{"formula": "MgRuNiGa", "sg": "F-43m", "xc": "vdW-DF-cx", "density of states within about 0.4 eV of the Fermi level [states/eV per atom]": 0.458}
{"formula": "Ge10Si5C", "sg": "P1", "case": "neutral Si vacancy (site 1 of 5), 32-atom cell", "xc": "rev-vdW-DF2", "density of states within about 0.4 eV of the Fermi level [states/eV per atom]": 0.121}
{"formula": "Mn₂CoB₂", "sg": "Cmmm", "case": "Ni_{Mn} center, with 8.33% nickel", "xc": "HSE06", "density of states within about 0.4 eV of the Fermi level [states/eV per atom]": 0.237, "spin polarisation near the Fermi level [%]": 21.58, "net spin moment of the cell [μB]": 42.23, "largest spin moment on one atom [μB]": 3.077}
{"formula": "TiIrGe", "sg": "P6̄m2", "case": "Ga_{Ge} center, site fraction 1/12", "xc": "mBEEF", "density of states within about 0.4 eV of the Fermi level [states/eV per atom]": 0.610}
{"formula": "W₂RhAl₅", "sg": "P4/mmm", "case": "neutral v_{Al} center (next to 8 Al and 4 W), 32 atoms per supercell", "xc": "r2SCAN", "density of states within about 0.4 eV of the Fermi level [states/eV per atom]": 0.650}
{"formula": "SrCaMg4As2P2", "sg": "Cmmm", "xc": "r2SCAN", "formation energy [eV per atom]": -0.96}
{"formula": "B2 ZrCo", "xc": "r2SCAN", "remark": "not the ground state", "lattice constant a [Å]": 3.207, "measured": "a = 3.194 Å (diffraction)"}
{"formula": "PtIBrCl", "sg": "C2", "xc": "r2SCAN", "mean electron effective mass [electron masses]": 0.77}
{"formula": "Sc₂HfIr₉", "sg": "P4/mmm", "case": "neutral Hf_{Ir} center (site 2 of 4), pure-element reservoirs, 24-atom supercell", "xc": "HSE06", "remark": "doubtful: it includes the strain energy of another functional's geometry", "formation energy [eV]": -0.90}
{"formula": "MgZnGa", "sg": "P-6m2", "xc": "MS-PBEl", "remark": "doubtful: it includes the strain energy of another functional's geometry", "formation energy [eV per atom]": -0.13}
{"formula": "Cu₂ZnBr₄", "sg": "I4̄2m", "xc": "PBEsol", "volume [Å³ per atom]": 24.6}
{"formula": "Ca₄InSb(101)", "sg": "P4/mmm", "case": "17.2 Å slab", "xc": "HSE06", "theoretical smallest direct gap [eV]": 0.225}
{"formula": "PbSnSTe(010)", "sg": "P2₁/m", "case": "6.5 Å slab", "xc": "LAK", "remark": "doubtful: it includes the strain energy of another functional's geometry", "surface energy [J/m²]": 0.29}
{"formula": "TaRe3S4Te4", "sg": "R3m", "case": "In substituting for Ta, 1 in 4", "xc": "HSE06", "substitution energy [eV]": 2.66}
{"formula": "Sr₂MgRhO₆(100)", "sg": "I4/m", "case": "8.3 Å slab", "xc": "PBEsol", "remark": "not the ground state; doubtful", "surface energy [J/m²]": 1.24}
{"formula": "Zr₄SnC₂As", "sg": "Amm2", "xc": "PBEsol", "volume [Å³ per atom]": 16.8}